compound & space group & system & experiment & functional & remark & result \\
\hline
diamond cubic Si & Fd-3m & - & volume = 20.02 Å³/atom (diffraction) & Stillinger-Weber (force field) & - & atomic volume 20.0 Å³ per atom \\
Ga$_2$SeTe$_2$ & R$\bar{3}$m & - & - & rev-vdW-DF2 & - & N(E) within ~0.2 eV of E$_F$ 0.418 states/eV per atom; Hill-averaged shear modulus G$_H$ 11.98 GPa; isotropic Young's modulus in the Voigt–Reuss–Hill (VRH) scheme 32.72 GPa; elastic stiffness constant C$_{11}$ 72.21 GPa; elastic stiffness constant C$_{12}$ 40.98 GPa; elastic stiffness constant C$_{13}$ 27.94 GPa \\
B$_2$NP & P$\bar{6}$m2 & under 6 GPa pressure & - & rev-vdW-DF2 & - & hole eff. mass (directional harmonic avg.) 0.093 m_0 \\
Ba1 Ca1 O6 Sn2 & No. 123 & - & - & r2SCAN & - & calculated smallest valence-to-conduction band gap at the same k-point 2.811 eV \\
PbPSe$_3$ & P2$_1$/c & at the lattice parameters of SnPSe$_3$ & - & HSE06@PBE & - & calculated smallest valence-to-conduction band gap at the same k-point 2.499 eV \\
LaScAl2O6 & I-42m & - & - & revTPSS & - & enthalpy of formation -3.27 eV/atom \\
FePbO$_3$ & Pm$\bar{3}$m & - & FePbO3 (charge-ordered orthorhombic perovskite superstructure, Cmcm): ordered moment = 3.8 μB (for Fe, 2 K, neutron powder diffraction) & BLYP & - & N(E) within ~0.2 eV of E$_F$ 0.259 states/eV per atom; DOS spin polarization near E$_F$ -19.73 %; largest atomic spin magnetic moment 2.623 μB \\
MoB2 & P63/mmc & at 4 GPa & MoB2 (P6/mmm) at ambient pressure: volume = 8.27 Å³/atom (diffraction) & PET-OMAD-S (machine-learned potential) & - & atomic volume 8.9 Å³ per atom \\
NiAs-type CrTe & - & applied [1$\bar{1}$00]–[0001] shear of +3.6% & unstrained CrTe (P63/mmc): saturation moment per atom = 1.25 μB & PBE & - & net magnetization 1.92 μB per atom \\
In$_2$AuAg$_5$ & C222 & - & - & PBEsol & - & unit-cell edge length a 5.812 Å; lattice constant b 8.373 Å; unit cell dimension c 5.830 Å; density 11.31 g/cm^3; average distance from each atom to its closest neighbor 2.906 Å; minimum distance from Ag to its nearest neighbors 2.906 Å \\
ordered Si$_{0.5}$Ge$_{0.5}$ & Cm & +3% biaxial strain in (001), no Poisson relaxation & - & PBE & - & E$_{strain}$ 21.85 meV per atom; average in-plane stress (tensile positive) 4.941 GPa \\
NbScC$_2$ & R$\bar{3}$m & under biaxial strain of -3% in the (11$\bar{2}$0) plane & - & rSCAN & - & N(E) within ~0.2 eV of E$_F$ 0.139 states/eV per atom \\
D023 Al$_3$Hf & I4/mmm & - & - & r2SCAN & - & N(E) within ~0.2 eV of E$_F$ 0.265 states/eV per atom \\
AlInPSb & P3m1 & - & - & PET-OMat-S (machine-learned potential) & - & Hill-averaged shear modulus G$_H$ 20.95 GPa; isotropic Young's modulus in the Voigt–Reuss–Hill (VRH) scheme 54.93 GPa; elastic stiffness constant C$_{11}$ 70.62 GPa; elastic stiffness constant C$_{12}$ 31.68 GPa; elastic stiffness constant C$_{13}$ 33.95 GPa; elastic stiffness constant C$_{33}$ 102.1 GPa \\
Ta$_2$Zr & I4/mmm & uniaxial strain ε = +3% along [001] & - & PBEsol & - & N(E) within ~0.2 eV of E$_F$ 1.296 states/eV per atom; E$_{strain}$ 6.860 meV per atom; applied uniaxial stress (σ > 0 for tension) 3.712 GPa \\
SnO & - & two-dimensional structure & - & PBE+D3 & - & EA 2.83 eV \\
Ti3VO8 & Cm & +1% biaxial strain in the (001) plane & - & LDA & - & calculated band gap E$_g$ 0.00 eV \\
TaNb4C5 & R-3m & +1.5% biaxial strain in the (0001) plane & - & PET-OMAD-S (machine-learned potential) & - & E$_{strain}$ 6.062 meV per atom; average in-plane stress (tensile positive) 5.869 GPa \\
TiZrPb$_2$O$_6$ & P4mm & under biaxial strain of +1.2% in the (001) plane & - & PET-OMat-S (machine-learned potential) & without LO-TO splitting & highest optical phonon frequency at Γ 782 cm^-1 \\
Al$_4$Ga$_4$P$_7$Sb & Pm & - & - & PBEsol & - & enthalpy of formation -0.42 eV/atom \\
MoWS$_2$Se$_2$ & - & two-dimensional structure & - & PBE & - & calculated smallest valence-to-conduction band gap at the same k-point 1.485 eV \\
B2 MnPt & Pm-3m & - & - & PBE & not the ground state & net magnetization 2.27 μB per atom \\
GaP & P63mc & on the lattice of InP & unstrained GaP (F-43m): highest zone-centre phonon = 364.8 cm⁻¹ (far-infrared ellipsometry) & LDA & without LO-TO splitting & highest optical phonon frequency at Γ 280 cm^-1 \\
AlGa$_3$As$_2$Sb$_2$ & Cm & - & - & SevenNet-0 (machine-learned potential) & - & lowest zone-centre optic mode frequency (negative when imaginary) 53.74 cm^-1 \\